| Compound | Symmetry | Case | observed | Functional | Result |
|---|---|---|---|---|---|
| ordered Ge0.5Si0.5O2 | Cmmm | indium replacing germanium, 1-in-4 replacement | - | DFT (r2SCAN) | calculated largest Eg near the Fermi energy 3.687 eV; calculated energy gap between occupied and unoccupied states 0.000 eV |
| cuprite Cu2O | - | nickel replacing copper, 1-in-16 replacement | undoped Cu2O (Pn-3m): band gap 2.1 eV (direct) | PBE0 | calculated largest Eg near the Fermi energy 2.465 eV; calculated energy gap between occupied and unoccupied states 2.465 eV; net spin magnetic moment per cell 1 Bohr magnetons; maximum atom-resolved spin moment 0.755 Bohr magnetons |
| R-Nb2O5 | - | vanadium replacing niobium, 1-in-8 replacement | undoped Nb2O5 (phase not stated): band gap 3.4 eV (approximate) | DFT (PBEsol) | calculated largest Eg near the Fermi energy 1.672 eV; calculated energy gap between occupied and unoccupied states 1.672 eV |
| w-AlN | - | neutral missing aluminum atom, supercell of 36 atoms | undoped AlN (adamantine, P63mc): band gap 6.2 eV (300 K) | DFT (PBEsol) | calculated largest Eg near the Fermi energy 3.222 eV; calculated energy gap between occupied and unoccupied states 0.257 eV |
| Ga2AlSbAs2 | Cm | Ge substituting for As (next to 1 Al and 3 Ga), 8.33% Ge | - | DFT (LDA) | calculated largest Eg near the Fermi energy 0.371 eV; calculated energy gap between occupied and unoccupied states 0.000 eV |
| Li2TaPO6 | R3 | neutral missing phosphorus atom, supercell of 40 atoms | - | DFT (PBEsol) | calculated largest Eg near the Fermi energy 3.748 eV; calculated energy gap between occupied and unoccupied states 0.000 eV |
| GeSb2Se2Te2 | - | 2D sheet | - | r2SCAN+rVV10 | calculated largest Eg near the Fermi energy 0.650 eV; calculated energy gap between occupied and unoccupied states 0.650 eV |
| WMoSe2S2 | P3m1 | arsenic replacing sulfur (site 2 of 4), 1-in-12 replacement | WMoSe2S2 (alloy, P63/mmc): optical gap 1.74 eV (nanostructure, UV-Vis absorbance) | DFT (r2SCAN) | calculated largest Eg near the Fermi energy 0.292 eV; calculated energy gap between occupied and unoccupied states 0.000 eV |